First-principles data

formula, symmetry, system, method, remark, result, expt.
GaRhZr4(100) surface, "I422, no. 97", 16.6-Å-thick slab, HSE12, doubtful: it includes the strain energy of another functional's geometry, γ_surf 1.9 J/m², -
Fe2B, "I4/mcm, no. 140", "Cu(Fe) defect, on 1 of 16 sublattice sites", HSE06, doubtful, substitutional energy 1.0 eV, -
Mg2Cu3Ge, R-3m, "neutral B interstitial, 24-atom cell, from the pure elements", PET-OMat-S (machine-learned potential), -, defect formation enthalpy ΔHf 2.5 eV, -
SrI2, "Pbca, no. 61", "Te(I) defect (3-fold site), on 1 of 16 sublattice sites", HSE06, -, unit-cell parameter a 8.029 Å; lattice parameter b 15.61 Å; c 8.251 Å; average distance from the dopant site to its 3 nearest neighbors 3.346 Å; relative change in volume per atom 0.209 %, -
GeSi7C7Sn, "R3m, no. 160", "As(C) defect (site 4 of 7), As doping level: 14.3%", r2SCAN+SOC, -, electronic DOS in a window of about ±0.4 eV centered on the Fermi energy 0.160 states/eV per atom, -
Al2Cu4TiSc(110) surface, "I4_1/amd, no. 141", 6.4-Å-thick slab, r²SCAN, -, computed VBM–CBM gap 0.0 eV, -
CoNbTa, "Fmmm, no. 69", "Zn(Co) defect, on 1 of 12 sublattice sites", BEEF-vdW, -, substitutional energy 1.1 eV, -
MnMg11B4N12, "Cm, no. 8", closely spaced dopants, MS-PBEl, -, computed largest energy gap near the Fermi level 0.367 eV; computed highest occupied to lowest unoccupied eigenvalue gap 0.367 eV, -
Zr2Hf3C2N3, "C2/m, no. 12", "Bi(Hf) defect (next to 3 C and 3 N), on 1 of 9 sublattice sites", SCAN+rVV10, -, electronic DOS in a window of about ±0.4 eV centered on the Fermi energy 0.222 states/eV per atom, -
La4Co2Zn3, P2/m, -, PBEsol+DMFT, -, max. long-lived d moment (PM state) 0.271 μ_B; highest instantaneous on-site magnetic moment of the d electrons 1.450 μ_B; quasiparticle mass renormalisation 1.238, -
In5PtY3, "P31m, no. 157", "Hg(In) defect (9-fold site), on 1 of 15 sublattice sites", r²SCAN, -, unit-cell parameter a 7.475 Å; c 4.453 Å; average distance from the dopant site to its 9 nearest neighbors 3.066 Å; relative change in volume per atom -0.407 %, -
Cu4PtTi, "F-43m, no. 216", "Hf(Ti) defect, on 1 of 4 sublattice sites", GGA-PBEsol, -, electronic DOS in a window of about ±0.4 eV centered on the Fermi energy 0.486 states/eV per atom, -
Sc6ZnTe2, P-62m, "Hf substituting for Sc (12-fold site), 1 in 18", PET-OMat-S (machine-learned potential), -, substitutional energy 0.4 eV, -
Cs2KCr3Te6, C2/m, -, GGA-PBEsol, -, polycrystalline shear wave velocity 1.934 km/s; θD^el 205.3 K; hole effective mass mh* harmonically averaged over directions 0.339 m₀, -
AlB2PAs2(100) surface, "Imm2, no. 44", 3.5-Å-thick slab, GGA-PBEsol, -, γ_surf 0.9 J/m², -
Pd6La2P(0001) surface, "R-3m, no. 166", 11.3-Å-thick slab, optB88-vdW, -, electronic DOS in a window of about ±0.2 eV centered on the Fermi energy 0.389 states/eV per atom, -
AlGa3Ag4Ba2, "C222, no. 21", "In(Ag) defect (site 1 of 3), on 1 of 12 sublattice sites", HSE06, "doubtful: the cells may differ in a second way, such as a distortion that only some of them made, so their differences needn't come from the stated change", substitutional energy -0.8 eV, -
CuRu2Sc3, "P4/mmm, no. 123", -, r²SCAN, -, electronic DOS in a window of about ±0.4 eV centered on the Fermi energy 0.509 states/eV per atom, -
SnZnAsSb(010) surface, "Cc, no. 9", 12.9-Å-thick slab, LDA, -, EA 4.5 eV, -
Al2Se2S3, "C2/m, no. 12", -, HSE06+D3(BJ), -, formation energy from the elements -0.7 eV/atom, -
Ir4ScSr2Ge3, "P-4m2, no. 115", "Sb(Ge) defect (4-fold site), on 1 of 12 sublattice sites", GGA-PBEsol, -, substitutional energy -0.3 eV, -
Al5Ir4Ta(101) surface, "P4/mmm, no. 123", 8.7-Å-thick slab, GGA-PBEsol, -, γ_surf 2.8 J/m², -
GaAl2Te3, C2/m, "sheet, 1 layer", r2SCAN+D3(BJ), -, cleaving energy 0.2 J/m², -
ZnZr3N(110) surface, "Cmcm, no. 63", 9.5-Å-thick slab, r2SCAN+rVV10, -, electronic DOS in a window of about ±0.2 eV centered on the Fermi energy 0.860 states/eV per atom, -
rhombohedral β-CuCNS, -, -, HSEsol, -, computed largest energy gap near the Fermi level 3.367 eV; computed highest occupied to lowest unoccupied eigenvalue gap 3.367 eV, "band gap = 3.6 eV (beta, hexagonal (rhombohedral), powder, UV-visible absorption)"
scheelite NbLaO4, -, "Ga(Nb) defect, on 1 of 8 sublattice sites", r²SCAN, -, substitutional energy 8.5 eV, -
ordered ZrSe1.5Te0.5, "Cm, no. 8", -, r2SCAN+D3(BJ), -, volume per atom 27 Å3/atom, -
ZnCu2Sr2O2S2(100) surface, "I4/mmm, no. 139", 6.0-Å-thick slab, LDA, -, ionisation energy 4.1 eV, -
Ag3Zr2(110) surface, "I4/mmm, no. 139", 7.1-Å-thick slab, HSE06, doubtful: it includes the strain energy of another functional's geometry, γ_surf 1.5 J/m², -
Mg5Si3, "Fmmm, no. 69", "Ge(Si) defect (5-fold site), on 1 of 12 sublattice sites", r²SCAN, -, electronic DOS in a window of about ±0.4 eV centered on the Fermi energy 0.297 states/eV per atom, -
beta-GaSe, P63/mmc, "Rh substituting for Se, 1 in 16", rMS-RPBEl, "doubtful: the moment doesn't fit the electron count, so bands are partly filled on this k-mesh", total spin magnetic moment of the cell 0.557 μ_B; max. atomic spin moment ms 0.041 μ_B, -
Sn6V6Y, "P6/mmm, no. 191", "Bi(Sn) defect (6-fold site), on 1 of 18 sublattice sites", r2SCAN+SOC, -, electronic DOS in a window of about ±0.4 eV centered on the Fermi energy 0.569 states/eV per atom, -